First-principles data

## I1 P1 Pd1 Pt1 (P3m1, No. 156)
r²SCAN results
remark: doubtful
average v<sub>F</sub>: 3.088 10⁵ m/s

## C1 Hf1 O6 Si1 (P1, No. 1), +3% biaxial strain in the (100) plane
HSE06@PBE results
calculated energy band gap: 6.69 eV

## ordered Ta<sub>0.2</sub>Nb<sub>0.8</sub>P (C2/m, No. 12)
PBEsol results
mean distance d<sub>avg</sub> of the 6 nearest atoms from the P site: 2.529 Å

## Ag1 I3 Na2 (P-3m1, No. 164), +1.6% biaxial strain in the (0001) plane
SevenNet-0 (machine-learned potential) results
remark: without LO-TO splitting
ω<sub>max</sub>(Γ): 151 1/cm

## Mg1 Te3 Zn2 (P-4m2, No. 115), +6.75% shear strain between [100] and [001]
PBEsol results
hole effective mass (harmonic mean over directions): 0.270 m0
strain energy per atom: 9.519 meV per atom
τ<sub>shear</sub>: 1.526 GPa

## BaSrZr2O6 (Imm2), +2.4% uniaxial strain along [001]
SevenNet-l3i5 (machine-learned potential) results
mean atomic volume: 15.0 Å3/atom

## Pb1 Si3 (R3m, No. 160), on the lattice of SnSi3
LDA results
calculated energy band gap: 0.00 eV

## In2 O9 Sr1 Ta2 (I4/mmm, No. 139), at 4 GPa
r²SCAN results
unit-cell parameter a: 3.935 Å
unit-cell parameter c: 23.00 Å
theoretical density: 7.673 g/cm^3
mean distance to the closest neighbouring atom: 2.048 Å
mean distance d<sub>avg</sub> of the 4 nearest atoms from the In site: 2.123 Å

## Ba1 Hf2 O6 Sr1 (P4/mmm, No. 123), +1% uniaxial strain along [001]
CHGNet 0.3.0+D3(BJ) (machine-learned potential) results
strain energy per atom: 1.126 meV per atom
uniaxial stress (tension positive): 2.588 GPa

## S2 Ti1 (P-3m1, No. 164), -1.2% uniaxial strain along [1-100]
PBE+D3(BJ) results
mean atomic volume: 17.8 Å3/atom
measured: unstrained S2 Ti1 (P-3m1): volume = 18.96 Å³/atom (diffraction)

## Hf1 S1 Se3 Ta1 (P3m1, No. 156)
PBE results
density of states within about 0.4 eV of the Fermi energy: 0.331 states/eV per atom

## Hf3 O8 Si1 (Immm, No. 71), Immm order
r²SCAN results
unit-cell parameter a: 6.175 Å
lattice parameter b: 6.563 Å
unit-cell parameter c: 6.627 Å
theoretical density: 8.552 g/cm^3
mean distance to the closest neighbouring atom: 1.908 Å

## O6 Sn2 Ti1 Zr1 (P4/mmm, No. 123)
mBJ results
remark: doubtful
m<sub>e</sub>*: 0.91 m0

## Co3 Ni2 Pd2 (R3m, No. 160), -0.8% biaxial strain in the (0001) plane
PBE results
unit-cell parameter a: 2.595 Å
unit-cell parameter c: 44.10 Å
theoretical density: 9.823 g/cm^3
mean distance to the closest neighbouring atom: 2.521 Å
shortest center-to-vertex distance in the Pd coordination polyhedron: 2.595 Å
maximum first-shell Pd–neighbour separation r<sub>max</sub>: 2.669 Å

## Ge1 Si1 Ta1 Ti1 (Pmmm, No. 47), +1% biaxial strain in the (001) plane
rev-vdW-DF2 results
mean atomic volume: 16.1 Å3/atom

## In1 N6 Sc5 (Cmmm, No. 65), +1.5% biaxial strain in the (100) plane
PBE results
mean atomic volume: 12.0 Å3/atom